Nb3SnS5Se3 (P3m1), at 2 GPa by HSE06 -> computed band gap 0.00 eV
LaAuGa6 (P4/mmm), -3% isotropic strain within the (001) plane by PBEsol -> computed band gap 0.00 eV
Au6CdBi (Pmm2) by HSE06 -> computed band gap 0.00 eV
SrO4 (C2/c) by OFR2 -> computed band gap 0.00 eV
CoPtNi2Si5 (Imm2), +4.5% isotropic strain within the (001) plane by r²SCAN+rVV10 -> computed band gap 0.00 eV
β-SnSe (Cmcm), +1.5% biaxial strain in the (001) plane by M06-SX -> computed band gap 0.75 eV [experiment: unstrained SnSe (Pnma): band gap = 0.9 eV (indirect)]
Ti4MoSi3 (Cmmm), external pressure of 4 GPa by r²SCAN -> computed band gap 0.00 eV
IrPtNi4Si6 (Pmm2) by HSEsol -> computed band gap 0.00 eV
ScBi2S4 (R-3m), on the lattice of ScBi2Se4 by r²SCAN -> computed band gap 0.00 eV
SbAlCl6 (C2/m), -1% biaxial strain in the (010) plane by r²SCAN50 -> computed band gap 7.09 eV
MgHgZn2Te4 (Aem2) by PBE0 -> computed band gap 2.31 eV
HfRh5 (Cmmm), in the TiRh5 lattice by LAK -> computed band gap 0.00 eV
In3PAs2 (P4/mmm), in the In3PSb2 lattice by HSE06 -> computed band gap 0.00 eV [experiment: unstrained In3PAs2 (alloy, F-43m): band gap = 0.7 eV (0 K, transmission edge and photoluminescence)]
C4H4TlI3N2 (P-1) by HSE06+D3(BJ) -> computed band gap 2.83 eV
MgB6 (Pm-3m) by HSE06 -> computed band gap 0.35 eV
Mn2Au4Pd3 (C2/m), in the Mn2Au4Cu3 lattice by HSE06 -> computed band gap 0.00 eV
GeIBr2 (C2/m), at 3 GPa by r²SCAN+D3(BJ) -> computed band gap 2.20 eV
C2H9N4Te4P (Cc), external pressure of 2.5 GPa by DSH -> computed band gap 2.14 eV
Ag5HCl4 (I4/mmm), in the Na5HCl4 lattice by PBE0 -> computed band gap 2.33 eV
Ca2AuO2Cl (R-3m), +2% isotropic strain within the (0001) plane by HSE06 (remark: doubtful: the k-points may have missed a band edge, or a crossing of bands) -> computed band gap 4.11 eV
Ga5InN6 (P2/m) by PBEsol -> computed band gap 0.00 eV
Cu4Ni (I4/mmm) by PBEsol -> computed band gap 0.00 eV [experiment: Cu0.8Ni0.2 (alloy): band gap = 0 eV (metallic, no gap)]
Ta4AlW5 (P4/mmm), biaxially strained by +2.4% in the (100) plane, cell otherwise fixed by HSE06 -> computed band gap 0.00 eV
thortveitite-type In2Si2O7, under uniaxial strain of +1% in the [001] direction by PBEsol -> computed band gap 2.84 eV